First-principles data

Calculations on SnTiBa2O6 (Pmm2) ((001)-plane biaxial strain: +0.75%) with r2SCANh yield a computed smallest direct gap of 3.534 eV.
Calculations on K2NaAlF6 (Fm-3m) with HSE06@PBE yield a computed E_gap of 9.41 eV.
With SCAN, we obtain for Hf2Ge (I4/mcm) ((100)-plane biaxial strain: +3%) a computed E_gap of 0.00 eV. In experiments on unstrained Hf2Ge (I4/mcm), the band gap is 0 eV (metallic, no gap).
With GFN1-xTB (tight binding), we obtain for SiSn (P-3m1) a mean atomic volume of 26.4 Å3/atom.
With r2SCAN, we obtain for In3YN4 (Cmmm) a mean atomic volume of 13.1 Å3/atom.
Calculations on CuNaO (I4/mmm) ((100)-plane biaxial strain: -3%) with PBEsol+U (remark: doubtful) yield a hole eff. mass (directional harmonic avg.) of 3.374 m_e.
Calculations on NbTiGe2 (Cmmm) ((001)-plane biaxial strain: -0.5%) with r2SCAN yield a computed E_gap of 0.00 eV.
Calculations on Cd4TeS3 (P-43m) (+0.8% uniaxial deformation along [111]) with LDA (remark: without LO-TO splitting) yield a highest optical phonon frequency at Γ of 272 cm^-1.
Calculations on PdNi3Ge4 (Pm) (-1.6% biaxial strain in the (010) plane) with LDA yield a density of states within about 0.2 eV of the Fermi energy of 0.277 states/eV per atom, an E(ε) − E(0) of 2.992 meV atom⁻¹ and a direction-averaged in-plane stress σ_ip (positive for tension) of -2.303 GPa.
Calculations on ZrTaNb2N4 (P4/mmm) with PBEsol yield a crystallographic density D_x of 9.876 g/cc, an average nearest-neighbor distance ⟨d_NN⟩ of 2.189 Å, a lattice parameter along the a axis of 3.129 Å, a length of lattice vector c of 8.827 Å and an avg. NN distance at the Zr site (6 neighbors) of 2.223 Å.
With LDA, we obtain for Ga4TeSeS2 (P3m1) ((0001)-plane biaxial strain: -2%) a mean atomic volume of 23.0 Å3/atom.
Calculations on orthorhombic NbKO3 (+1.5% shear, axes [001] and [010]) with GW (G0W0 from PBE) yield a computed smallest direct gap of 4.434 eV.
Calculations on 2H-GaP with PBEsol (remark: without LO-TO splitting) yield a highest optical phonon frequency at Γ of 366 cm^-1. When GaP (zinc blende, F-43m) is measured, the highest zone-centre phonon is 367 cm⁻¹ (Raman spectroscopy).
With PBE, we obtain for TiNbO4 (I-4m2) a magnetic moment per atom of 0.11 μB/atom.
Calculations on InBi (F-43m) (+2% biaxial strain in the (110) plane) with LAK (remark: doubtful) yield a density of states within about 0.2 eV of the Fermi energy of 0.047 states/eV per atom.
With PBE, we obtain for Al4YPr (F-43m) ((001)-plane biaxial strain: -1%) a direction-averaged in-plane stress σ_ip (positive for tension) of -1.747 GPa.
With LDA, we obtain for SnHfS2Se2 (P2/m) a wavenumber of the lowest-lying optical phonon at the Brillouin zone centre (negative if imaginary) of 45.24 cm^-1.
With rSCAN, we obtain for AlGaSb2 (Cm) a computed E_gap of 0.73 eV.
With PBE, we obtain for B2Te5 (I4/m) a wavenumber of the lowest-lying optical phonon at the Brillouin zone centre (negative if imaginary) of 85.12 cm^-1.
With PBE+U, we obtain for MnSbO3 (C2/m) a lattice parameter along the a axis of 17.72 Å, a unit-cell edge length b of 8.061 Å, a length of lattice vector c of 5.643 Å and a lattice parameter β (conventional cell) of 108.0 degrees.
Calculations on AgSbS2 (Pmmm) with PET-OMat-S (machine-learned potential) (remark: without LO-TO splitting) yield a highest optical phonon frequency at Γ of 254 cm^-1.
Calculations on Al2LuLaO6 (Pmma) ((010)-plane biaxial strain: -2.4%) with PBE yield an electron effective mass of 0.75 m_e.
With PET-MAD-S 1.6+D3(BJ) (machine-learned potential), we obtain for Ga4TeSe2S (P3m1) (remark: without LO-TO splitting) a highest optical phonon frequency at Γ of 325 cm^-1.
Calculations on Fe4GaAlB4 (Cmmm) with MACE-MPA-0 (machine-learned potential) yield an incompressibility of 199 GPa.
Calculations on cubic perovskite TiPbO3 with GW (G0W0 from PBE) yield a computed E_gap of 2.83 eV.
Calculations on Ti2La2O7 pyrochlore ((001) biaxial strain, ε_∥ = +2%, ε_⊥ = 0) with r2SCAN yield a wavenumber of the lowest-lying optical phonon at the Brillouin zone centre (negative if imaginary) of -191.5 cm^-1.
With HSE06@PBE, we obtain for a 2D sheet of GaInTe2 (remark: doubtful) an ionization potential of 5.75 eV.
With PBE, we obtain for AsTaO4 (Pnna) (remark: doubtful) a hole eff. mass (directional harmonic avg.) of 5.919 m_e.
With PET-OMat-S (machine-learned potential), we obtain for HfWTi2O8 (C222) (+2% biaxial strain in the (001) plane) an E(ε) − E(0) of 5.553 meV atom⁻¹ and a direction-averaged in-plane stress σ_ip (positive for tension) of 3.392 GPa.
With MACE-MPA-0 (machine-learned potential), we obtain for ScGa4InN6 (P3m1) (remark: without LO-TO splitting) a highest optical phonon frequency at Γ of 664 cm^-1.
With PET-OMat-S (machine-learned potential), we obtain for cubic In2ZnS4 a mean atomic volume of 22.1 Å3/atom. Measurements on it find a volume of 21.21 Å³/atom (diffraction).
Calculations on CuPt-ordered InGaAs2 (R3m) (-1% biaxial strain in the (0001) plane) with PBE+SOC (remark: doubtful: the gap is so narrow that the bands may be crossed or inverted) yield a computed smallest direct gap of 0.072 eV. As measured, unstrained Ga0.5In0.5As (alloy, F-43m) has a band gap of 0.81 eV.